Simulation summary

| Formula | Space group | Method | Result | observed |
|---|---|---|---|---|
| trigonal Ga2BiSb2 | P3m1 | DFT-r2SCAN | enthalpy of formation -0.17 eV per atom | - |
| MgPdF6 | R-3 | r²SCAN, at 300 K with vibrations | mean atomic volume at room temperature (r²SCAN, lattice vibrations included) 12.29 Å³ per atom | volume = 12.06 Å³/atom (diffraction) |
| delafossite CuTaN2 | R-3m | r²SCANh | calculated electronic band gap 1.42 eV | band gap = 1.5 eV (delafossite, powder, diffuse reflectance) |
| CsSbTeO6 | Imma | DFT-r2SCAN | modulus of rigidity 90 GPa; modulus of elasticity in tension 220 GPa | - |